First-principles data

r2SCAN meta-GGA run on Ca2La4CoNi3 [Cm] finished: atomic volume = 26.5 A^3/atom
HSE06 hybrid DFT run on ErRh2PtB [P4/mmm] finished: atomic volume = 14.7 A^3/atom
DFT (PBEsol) run on Ba2Ag8ZnHg [P-6m2] finished: atomic volume = 21.9 A^3/atom
HSE06 hybrid DFT run on BaCuSeF [P4/nmm] finished: atomic volume = 20.7 A^3/atom
PET-OMat-S (machine-learned potential) run on Ti2Mo [Fmmm] finished: atomic volume = 16.6 A^3/atom
rev-vdW-DF2 run on CaCo2Ge2 [Fmmm] finished: atomic volume = 16.1 A^3/atom
HSE06 hybrid DFT run on Cu3Au3Ga2 [Fmmm] (remark: doubtful: it relaxed to a cell whose proportions differ from the given one's by over 8%) finished: atomic volume = 15.0 A^3/atom
SCAN run on AlAsO4 [F-43m] finished: atomic volume = 19.9 A^3/atom [lab value: AlAsO4 (P3121): volume = 13.68 Å³/atom (diffraction)]
r2SCAN meta-GGA run on monoclinic Cu2GeS3 [Cc], biaxial ε∥ = +1%, (010) plane finished: atomic volume = 18.5 A^3/atom
r²SCAN+SOC run on In3Sc2Os [P4/mmm] finished: atomic volume = 22.1 A^3/atom
HSEsol run on YAg2GaSi [Cmcm] finished: atomic volume = 18.5 A^3/atom
DFT (PBEsol) run on In2AlAs2Sb [Cm] finished: atomic volume = 28.2 A^3/atom
TPSS run on orthorhombic OsB2 [Pmmn], -1% biaxial strain in the (001) plane finished: atomic volume = 9.0 A^3/atom [lab value: unstrained OsB2 (Pmmn): volume = 9.14 Å³/atom (diffraction)]
HSE12s run on Cu2CdSnSe2Te2 [Fmm2] finished: atomic volume = 27.7 A^3/atom
DFT (PBEsol) run on InGaZnO4 [R3m] finished: atomic volume = 11.7 A^3/atom
PET-OMAD-S (machine-learned potential) run on AuIrSe2 [R-3m] finished: atomic volume = 21.7 A^3/atom
HSE06 hybrid DFT run on Hf5Ni [P4/mmm] finished: atomic volume = 20.4 A^3/atom
r2SCAN meta-GGA run on TaW2 [Cmmm] finished: atomic volume = 16.5 A^3/atom
MACE-MPA-0 (machine-learned potential) run on In4BiSb3 [I4mm] finished: atomic volume = 31.3 A^3/atom
r2SCAN meta-GGA run on KNaPb2Br6 [R3], uniaxial strain ε = +0.8% along [1-100] finished: atomic volume = 36.1 A^3/atom
MACE-MPA-0 (machine-learned potential) run on HgBiOSe [C2] (remark: doubtful) finished: atomic volume = 25.2 A^3/atom
GFN1-xTB (tight binding) run on ordered Si0.5Ge0.5 [Fmmm], biaxial ε∥ = -1.5%, (001) plane finished: atomic volume = 23.8 A^3/atom
r2SCAN meta-GGA run on CuSi2P3 [Imm2] finished: atomic volume = 17.9 A^3/atom
DFT (PBEsol) run on Ti2Cu2C [R-3m] finished: atomic volume = 12.6 A^3/atom
PET-MAD-S 1.6 (machine-learned potential) run on Mg4InSn [P4/mmm] finished: atomic volume = 25.8 A^3/atom
PET-MAD-S 1.6 (machine-learned potential) run on K2PoI6 [I4/m] finished: atomic volume = 43.9 A^3/atom
MACE-MPA-0+D3(BJ) (machine-learned potential) run on 2H-WS2 [P63/mmc], at 1.5 GPa finished: atomic volume = 17.4 A^3/atom [lab value: WS2 (P63/mmc) at ambient pressure: volume = 17.68 Å³/atom (diffraction)]
DFT-LDA run on CSi3 [P-3m1] finished: atomic volume = 14.3 A^3/atom
HSE12s run on TaPd2Ni [P4/mmm] finished: atomic volume = 14.2 A^3/atom
r2SCAN meta-GGA run on ZrNiCuAl [F-43m], biaxial ε∥ = +1.5%, (001) plane finished: atomic volume = 14.6 A^3/atom
r²SCAN+rVV10 run on Pt2Te2ClF3 [P1] finished: atomic volume = 20.2 A^3/atom
PBEsol+D3(BJ) run on Al3As3Si3SeS2 [P31m] finished: atomic volume = 21.6 A^3/atom